cubic lead iron oxide PbFeO$_3$ (#221) was studied in rSCAN, where its density of states N(E) averaged over approximately E$_F$ ± 0.2 eV equals 0.184 states/eV per atom, its spin polarisation in the vicinity of the Fermi level equals 19.58 % and its highest spin moment of any atom equals 3.340 μB. Experimentally, PbFeO3 (charge-ordered orthorhombic perovskite superstructure, Cmcm) has an ordered moment of 3.8 μB (for Fe, 2 K, neutron powder diffraction). ScIn (P4/mmm) was studied in HSE, where its theoretical energy gap equals 0.00 eV.